Simulation summary

crystal	symmetry	measured	functional	result
rhombohedral PbGePo2	R3m, No. 160	-	HSE06	calculated direct gap E_g^dir 0.73 eV
Cs2KBiF6	Fm-3m	-	r2SCAN	calculated direct gap E_g^dir 5.61 eV
orthorhombic LaB3O6	Cccm, No. 66	-	PBE	calculated direct gap E_g^dir 4.04 eV
cuprite (Cu2O)	-	band gap 2.17 eV (cuprite), density 6.14 g/cm³ (cuprite, 298 K, specific gravity)	HSE06	calculated direct gap E_g^dir 1.96 eV; density ρ 6.06 g cm⁻³; energy relative to competing phases -14 meV/atom
MnNb2S4	Pc	Mn0.5NbS2 (alloy, hexagonal): density 4.71 g/cm³	HSE06+D3	calculated direct gap E_g^dir 1.33 eV; density ρ 5.18 g cm⁻³
orthorhombic AcAsTe	Pnma, No. 62	-	HSE06	calculated direct gap E_g^dir 0.53 eV
rhombohedral AuNaF6	R-3, No. 148	-	HSE06	calculated direct gap E_g^dir 4.54 eV
V5O8	C2/m	-	r2SCAN+U	calculated direct gap E_g^dir 0.25 eV